Simulation summary

tetragonal lithium scandium indium oxide (Li₂ScInO₄) (I4̄m2, No. 119) by r²SCAN -> bulk modulus 114 GPa
SnGeSb2Se5 (Cm) by r²SCAN -> volume 28.1 Å³ per atom
tetragonal barium calcium molybdenum oxide (BaCaMo₂O₈) (I4̄, No. 82) by PET-OMat-S (machine-learned potential) -> bulk modulus 61 GPa
monoclinic PbSnSi₃Ge₅ (Cm, No. 8) by GGA-PBE -> mean distance from Sn to its 4 nearest neighbours 2.654 Å, mean distance from Pb to its 4 nearest neighbours 2.724 Å
tetragonal LaTeF(100) slab (P4/nmm, No. 129), 8.5 Å film by GGA-PBEsol -> mean distance to the nearest neighbour 2.629 Å, distance between the film's outermost nuclei 7.888 Å, shortest distance between two atoms 2.326 Å
rhombohedral Zr₂CN(112̄0) slab (R3̄m, No. 166), 4.9 Å film by r²SCAN -> density of states within about 0.2 eV of the Fermi level 0.355 states/eV per atom
tetragonal vanadium iron nitride (VFe₃N) (P4/mmm, No. 123) by r²SCAN (remark: doubtful) -> density of states within about 0.4 eV of the Fermi level 0.858 states/eV per atom, spin polarisation near the Fermi level -43.89 %, largest spin moment on one atom 2.780 μB
orthorhombic perovskite strontium stannate(100) slab (Pnma, No. 62), 5.8 Å film by GGA-PBE -> electron affinity 3.38 eV
monoclinic AlGa₃As₃N (Pm, No. 6) by PET-OMAD-S (machine-learned potential) -> energy of mixing from Ga3AlN4 and Ga3AlAs4 in the Pm structure 173.3 meV/atom
Sn2AsBr (Pmn21), sheet, 1 layer by LDA -> electron affinity 4.60 eV
CSi3 (Pm), In substituting for Si (site 9 of 9), 1 in 18 by r²SCAN (remark: doubtful: it includes the strain energy of another functional's geometry) -> substitution energy 0.24 eV
orthorhombic Ga₃AsBi₂(010) slab (Imm2, No. 44), 6.5 Å film by GGA-PBEsol -> work function 4.42 eV
orthorhombic Pb₄SSeTe₂ (Pmm2, No. 25), neutral antisite sulfur on the selenium sublattice, 32-atom cell by r²SCAN -> mean outward shift of the defect site's first shell of neighbours -0.050 Å, largest shift of a host atom 0.069 Å
tetragonal AlIn₄P₄Sb(100) slab (I4̄, No. 82), 18.7 Å film by GGA-PBEsol -> electron affinity 3.64 eV
monoclinic Ti-W-Al-Sn compound TiWAl₂Sn₂ (Cc, No. 9) by revTPSS (remark: doubtful: it includes the strain energy of another functional's geometry) -> energy of formation -0.03 eV per atom
monoclinic barium gallium arsenide (BaGa₂As₂) (P2₁/c, No. 14), (010)-oriented surface, 9.9 Å film by BLYP+D3 (remark: doubtful: it includes the strain energy of another functional's geometry) -> surface energy 1.00 J/m²
triclinic GaAlIn₂Sb₃As (P1, No. 1), mercury substitutional on indium (next to 1 As and 3 Sb), 1 in 8 by GGA-PBEsol -> calculated gap between filled and empty levels 0.000 eV
monoclinic niobium tungsten sulfide (NbWS₄) (Cm, No. 8) by r2SCAN+D3(BJ) -> density of states within about 0.2 eV of the Fermi level 0.408 states/eV per atom
orthorhombic hafnium zirconium niobium nitride (HfZrNbN₃) (Imm2, No. 44), (010)-oriented surface, 9.0 Å film by GGA-PBE -> work function 2.46 eV
cubic TlScRbCsCl₆ (F4̄3m, No. 216) by PET-OMat-S+D3(BJ) (machine-learned potential) -> highest zone-centre vibration of the computed cell 293.4 cm⁻¹
monoclinic yttrium lutetium oxide (YLuO₃) (C2/m, No. 12) by MACE-MPA-0 (machine-learned potential) -> transverse speed of sound in a polycrystal 2.550 km/s, elastic Debye temperature 360.4 K
cubic Li-Ag-Al compound Li₂AgAl (F4̄3m, No. 216) by GGA-PBEsol -> lattice constant a 6.225 Å [lab value: a = 6.35 Å (diffraction)]
beta-TaNO (P21/c), (001) surface, 5.2 Å film by vdW-DF-C09 -> electron affinity 4.59 eV
trigonal ordered SbCl₁.₅I₁.₅ (P31m, No. 157), ultrathin sheet, 2 layers by PBE0@PBE (remark: doubtful) -> electron affinity 4.60 eV